First-principles data

Ag3Sn [Pm-3m] by PBEsol -> density 10.08 g/cm³, mean distance to the nearest neighbour 2.953 Å, lattice constant a 4.177 Å, mean distance from the Sn site to its 12 nearest neighbours 2.953 Å; vs lab value: Ag3Sn (Pmmn): density = 9.83 g/cm³ (aged filings)
rock-salt LaTe [Fm-3m] by PBEsol -> density 6.780 g/cm³, mean distance to the nearest neighbour 3.196 Å, lattice constant a 6.391 Å, mean distance from the La site to its 6 nearest neighbours 3.196 Å; vs lab value: density = 6.68 g/cm³ (cubic, theoretical density), a = 6.42 Å (NaCl structure, X-ray powder diffraction)
NiAl [P-6m2] by PBEsol -> density 5.847 g/cm³, mean distance to the nearest neighbour 2.461 Å, lattice constant a 2.724 Å, lattice constant c 3.785 Å, mean distance from the Ni site to its 12 nearest neighbours 2.593 Å; vs lab value: NiAl (Pm-3m): density = 5.86 g/cm³
fluorite-type copper dialuminide [No. 225] by PBEsol -> density 4.171 g/cm³, mean distance to the nearest neighbour 2.477 Å, lattice constant a 5.720 Å, mean distance from the Cu site to its 8 nearest neighbours 2.477 Å; vs lab value: CuAl2 (θ, I4/mcm): density = 4.27 g/cm³
tetragonal AlGa<sub>2</sub>P<sub>2</sub>As [No. 119] by PBEsol -> density 3.986 g/cm³, mean distance to the nearest neighbour 2.382 Å, lattice constant a 3.909 Å, lattice constant c 16.54 Å, mean distance from the Ga site to its 4 nearest neighbours 2.401 Å
wurtzite silicon carbide by PBEsol -> density 3.221 g/cm³, mean distance to the nearest neighbour 1.883 Å, lattice constant a 3.075 Å, lattice constant c 5.047 Å, shortest distance from Si to another atom 1.883 Å; vs lab value: density = 3.2 g/cm³ (2H wurtzite, single crystal, X-ray density, X-ray diffraction), a = 3.079, c = 5.053 Å (2H wurtzite, single crystal, X-ray diffraction)
trigonal ordered Si<sub>0.5</sub>Sn<sub>0.5</sub> [No. 156] by PBEsol -> density 4.534 g/cm³, mean distance to the nearest neighbour 2.512 Å, lattice constant a 4.240 Å, lattice constant c 10.36 Å, mean distance from the Sn site to its 4 nearest neighbours 2.634 Å
tetragonal Y<sub>2</sub>PS [No. 123] by PBEsol -> density 4.727 g/cm³, mean distance to the nearest neighbour 2.762 Å, mean distance from S to its 6 nearest neighbours 2.766 Å, mean distance from P to its 6 nearest neighbours 2.766 Å
rhombohedral TeS<sub>3</sub> [No. 167] by r2SCAN -> density 4.302 g/cm³, mean distance to the nearest neighbour 2.655 Å, lattice constant a 6.704 Å, mean distance from the S site to its 2 nearest neighbours 2.655 Å
hexagonal delafossite ScCuO<sub>2</sub> by PBEsol -> density 4.626 g/cm³, mean distance to the nearest neighbour 1.890 Å, lattice constant a 3.208 Å, lattice constant c 11.32 Å, mean distance from the Cu site to its 2 nearest neighbours 1.817 Å; vs lab value: a = 3.216, c = 11.408 Å (50 K, diffraction)
trigonal NbWCN [No. 156] by PBEsol -> density 11.92 g/cm³, mean distance to the nearest neighbour 2.194 Å, lattice constant a 2.901 Å, lattice constant c 5.786 Å, mean distance from the W site to its 6 nearest neighbours 2.184 Å
B2 cobalt aluminide, ε_[001] = -1%, uniaxial by PBEsol -> density 6.372 g/cm³, mean distance to the nearest neighbour 2.441 Å, shortest distance from Co to its first shell of neighbours 2.441 Å, longest distance from Co to its first shell of neighbours 2.441 Å, mean transverse strain 0.288 %; vs lab value: unstrained CoAl (B2, Pm-3m): density = 6.14 g/cm³ (from lattice parameters)
tetragonal lead zinc selenide (PbZnSe<sub>2</sub>) [No. 115] by PBEsol -> density 6.047 g/cm³, mean distance to the nearest neighbour 2.588 Å, lattice constant a 4.223 Å, lattice constant c 6.630 Å, mean distance from the Pb site to its 4 nearest neighbours 2.921 Å
trigonal strontium cadmium antimonide (SrCd<sub>2</sub>Sb<sub>2</sub>) [No. 164] by PBEsol -> density 6.237 g/cm³, mean distance to the nearest neighbour 2.958 Å, lattice constant a 4.702 Å, lattice constant c 7.732 Å, mean distance from the Cd site to its 4 nearest neighbours 2.888 Å; vs lab value: a = 4.709, c = 7.822 Å (diffraction)
tetragonal tantalum tungsten nitride (TaWN) [No. 129] by PBEsol -> density 17.06 g/cm³, mean distance to the nearest neighbour 2.176 Å, lattice constant a 3.073 Å, lattice constant c 7.805 Å, mean distance from the W site to its first shell of neighbours 2.166 Å
cubic perovskite potassium tantalate, (001) plane strained biaxially by -3.6% by r2SCAN -> density 7.401 g/cm³, mean distance to the nearest neighbour 2.106 Å, shortest distance from K to its first shell of neighbours 2.724 Å, longest distance from K to its first shell of neighbours 2.796 Å, strain normal to the (001) plane 1.423 %; vs lab value: unstrained KTaO3 (cubic perovskite, Pm-3m): density = 7.012 g/cm³
cubic ordered Al<sub>0.25</sub>In<sub>0.75</sub>P [No. 215] by PBEsol -> density 4.280 g/cm³, mean distance to the nearest neighbour 2.445 Å, lattice constant a 5.771 Å, mean distance from In to its 4 nearest neighbours 2.538 Å, mean distance from Al to its 4 nearest neighbours 2.389 Å
hexagonal cesium tin arsenide (CsSnAs) [No. 186] by PBEsol -> density 5.174 g/cm³, mean distance to the nearest neighbour 2.994 Å, lattice constant a 4.205 Å, lattice constant c 13.69 Å, mean distance from the Cs site to its 6 nearest neighbours 3.693 Å
cubic calcium magnesium tungstate [No. 225] by r2SCAN -> density 5.391 g/cm³, mean distance to the nearest neighbour 2.085 Å, lattice constant a 7.794 Å, mean distance from the Ca site to its 12 nearest neighbours 2.756 Å
zinc-blende ZnS [No. 216], (001) plane strained biaxially by +1.6% by PBEsol -> density 4.175 g/cm³, mean distance to the nearest neighbour 2.327 Å, shortest distance from Zn to its first shell of neighbours 2.327 Å, longest distance from Zn to its first shell of neighbours 2.327 Å; vs lab value: unstrained ZnS (sphalerite, F-43m): density = 4.1 g/cm³
chalcopyrite lithium aluminum telluride by PBEsol -> density 4.064 g/cm³, mean distance to the nearest neighbour 2.653 Å, lattice constant a 6.341 Å, lattice constant c 11.75 Å, mean distance from the Al site to its 4 nearest neighbours 2.624 Å; vs lab value: a = 6.351, c = 11.691 Å
trigonal InBSbP [No. 156] by r2SCAN -> density 5.603 g/cm³, mean distance to the nearest neighbour 2.226 Å, lattice constant a 3.201 Å, lattice constant c 9.296 Å, mean distance from the Sb site to its first shell of neighbours 2.350 Å
rhombohedral silver tantalate [No. 167] by PBEsol -> density 9.347 g/cm³, mean distance to the nearest neighbour 2.066 Å, lattice constant a 5.477 Å, lattice constant c 13.82 Å, mean distance from the Ag site to its 6 nearest neighbours 2.590 Å; vs lab value: AgTaO3 (perovskite type): density = 9.244 g/cm³ (X-ray cell volume)
hexagonal cesium titanium bromide (CsTiBr<sub>3</sub>) [No. 194] by PBEsol -> density 4.659 g/cm³, mean distance to the nearest neighbour 2.845 Å, lattice constant a 7.693 Å, lattice constant c 5.848 Å, mean distance from the Ti site to its 6 nearest neighbours 2.634 Å; vs lab value: a = 7.64, c = 6.16 Å (hexagonal)